With hybrid DFT (HSE06), we obtain for AlGaInSb3 (Cm) (+1.5% uniaxial strain parallel to [001]) a volume of 31.2 Å³/atom.
When C4H6N2O4 (P-1) at ambient pressure is measured, the volume is 9.08 Å³/atom (150 K, diffraction). With r²SCAN+D3(BJ), we obtain for C4H6N2O4 (P-1) (P = 2 GPa) a volume of 8.0 Å³/atom.
Calculations on Al4Cr3Fe (P4/mmm) with DFT (PBEsol) (remark: not the ground state) yield a volume of 13.0 Å³/atom.
Calculations on CuInPdZr (P4/nmm) with DFT (PBEsol) yield a volume of 16.7 Å³/atom.
Calculations on H3Li3O3W (R3) with vdW-DF yield a volume of 10.7 Å³/atom.
Calculations on Nb5Ir (Cmmm) (at 12 GPa) with DFT (PBEsol) yield a volume of 15.9 Å³/atom.
With HSE06+D3, we obtain for Pt2S2Se4Ti (Cm) a volume of 20.8 Å³/atom.
With DFT (PBEsol), we obtain for Fe3GaMg2 (R-3m) a volume of 14.0 Å³/atom.